Formula; Space group; Case; Method; Remark; Result; measured
cubic diamond (carbon); -; -; DFT-PBEsol; -; B0 451 GPa; bulk modulus 433 GPa (diamond)
NbWNiSi₆; I4mm, tetragonal; -; DFT-PBE; -; density of states within about 0.2 eV of the Fermi energy 0.226 states/eV per atom; -
In₂PAs; P4̄m2, tetragonal; pressurized to 4 GPa; DFT-PBE; -; "lattice constant a 4.203 Å; c 5.942 Å; ρ 5.309 g cm⁻³; mean nearest-neighbour distance 2.559 Å"; -
KMnH3; Pm-3m; spins alternating (110) planes; DFT-PBE; doubtful: it includes the strain energy of another functional's geometry; total energy relative to the ferromagnetically initialized calculation -53.29 meV per Mn atom; -
Ca₂CeWS₆; P4/mmm, tetragonal; -; SevenNet-0 (machine-learned potential); -; volume per atom 25.3 A^3/atom; -
Fe₇Co; Immm, orthorhombic; biaxially strained by +1% in the (001) plane; DFT-PBEsol; -; magnetization M 2.22 μB/atom; -
Ti₃Ni₃Al₂; Pm, monoclinic; +1% strain applied along the [001] axis; DFT-PBEsol; -; volume per atom 13.3 A^3/atom; -
Be₃Zn₃S₄Se₂; Cm, monoclinic; -; DFT-PBE; -; theoretical bandgap 2.86 eV; -
NbSnS₃Se; P3m1, trigonal; -; PBE+D3(BJ); -; formation energy from the elements -0.62 eV atom⁻¹; -
In₂GaAl₃N₆; Cm, monoclinic; biaxially strained by +0.75% in the (001) plane; DFT-PBE; doubtful; directionally averaged hole effective mass (harmonic mean) 0.573 m0; -
MgZn₅S₆; R3, rhombohedral; -; DFT-PBEsol; -; volume per atom 19.8 A^3/atom; -
CrCuSeTe; P3m1, trigonal; -1.6% strain applied along the [0001] axis; DFT-PBEsol; -; volume per atom 18.6 A^3/atom; -
C40 vanadium disilicide; P6₄22, hexagonal; uniaxial ε_[112̄0] = -4.5%, ε⊥ = 0; rev-vdW-DF2; -; density of states within about 0.2 eV of the Fermi energy 0.579 states/eV per atom; -
S; P3121; -; DFT (LDA); doubtful: it relaxed to a cell whose proportions differ from the given one's by over 8%; "Voigt–Reuss–Hill shear modulus 11.89 GPa; E_VRH 30.58 GPa; elastic stiffness constant C11 21.74 GPa; elastic stiffness constant C12 9.69 GPa; elastic stiffness constant C13 23.51 GPa"; "S (Fddd): Young's modulus 19.5 GPa; S (orthorhombic, Fddd): shear modulus 5.3 GPa (single crystal, 298 K, isotropic average)"
NaI; Fm-3m; -4.5% uniaxial strain along [111]; DFT-PBE; -; electron band mass 0.27 m0; -
CoB; Pnma; -2.4% uniaxial strain along [100]; DFT-PBEsol; -; "elastic strain energy 4.529 meV per atom; applied uniaxial stress (σ > 0 for tension) -7.916 GPa"; -
GaAlN₂; P3m1, trigonal; -; DFT-PBEsol; -; electron band mass 0.23 m0; -
TaSbSe5; I4mm; -; LAK; -; density of states within about 0.2 eV of the Fermi energy 0.441 states/eV per atom; -
GeSc₂SeTe₃; -; nanosheet; DFT-PBEsol; -; "mean nearest-neighbour distance 2.765 Å; thickness d from the bottommost to the topmost atom 10.78 Å; lattice constant a 3.980 Å; avg. NN distance at the Sc site (6 neighbors) 2.853 Å"; -
SnGeO₄; Cmmm, orthorhombic; shear strain of +2.25% between the [100] and [001] directions; HSE06@PBE; -; theoretical bandgap 2.77 eV; -
Li2CuN; P3m1; +4.5% uniaxial strain along [11-20]; DFT-PBEsol; -; "density of states within about 0.2 eV of the Fermi energy 0.095 states/eV per atom; elastic strain energy 5.502 meV per atom; applied uniaxial stress (σ > 0 for tension) 3.926 GPa"; -
K₂Na₃Ag₃Se₄; Cm, monoclinic; (001) plane strained biaxially by +2%, remaining dimensions unchanged; DFT-PBE; -; "mean nearest-neighbour distance 2.798 Å; shortest center-to-vertex distance in the Se coordination polyhedron 2.486 Å; longest Se bond length in the first coordination shell 2.863 Å"; -
AgMnO₂; Cmcm, orthorhombic; biaxially strained by +1% in the (001) plane; DFT-PBEsol; -; "longest Ag bond length in the first coordination shell 2.074 Å; perpendicular strain ε⊥ along the (001) normal -0.580 %"; -
HfZrTi₂O₈; P2, monoclinic; -; DFT-PBE; -; volume per atom 13.1 A^3/atom; -
SiGe; P6₃/mmc, hexagonal; -; DFT-r2SCAN; -; "density of states within about 0.2 eV of the Fermi energy 0.337 states/eV per atom; mean Fermi velocity ⟨vF⟩ 11.78 10⁵ m/s"; -
AuInSbCl; R3m, rhombohedral; pressurized to 1.5 GPa; DFT-PBE; -; "density of states within about 0.2 eV of the Fermi energy 0.498 states/eV per atom; mean Fermi velocity ⟨vF⟩ 5.620 10⁵ m/s"; -
brookite (titanium dioxide); -; +3% strain applied along the [010] axis; PET-OMAD-S+D3(BJ) (machine-learned potential); -; volume per atom 10.5 A^3/atom; unstrained TiO2 (Pbca): volume 10.72 Å³/atom (diffraction)
tantalum arsenide (TaAs); I4₁md, tetragonal; biaxially strained by -3% in the (110) plane; DFT-r2SCAN; -; volume per atom 16.6 A^3/atom; -
Au₂CuIn; P3m1, trigonal; -; DFT-PBE; -; "density of states within about 0.2 eV of the Fermi energy 0.271 states/eV per atom; mean Fermi velocity ⟨vF⟩ 8.782 10⁵ m/s"; -
Fe₇Co₄Ni₃; P4mm, tetragonal; -; EAM (force field); -; volume per atom 11.4 A^3/atom; -
ZrHfO₄; P4̄m2, tetragonal; -; DFT-r2SCAN; -; formation energy from the elements -3.83 eV atom⁻¹; -
SnSiO4; Cc; -1.5% uniaxial strain along [100], other dimensions held; DFT-r2SCAN; -; electron band mass 0.76 m0; -